Simulation summary

Calculations on a 2D slab of 1T-niobium diselenide (1-layer-thick film) with PBE+D3(BJ) yield a work function of 4.91 eV. In experiments on NbSe2 (P63/mmc), the work function is 5.9 eV.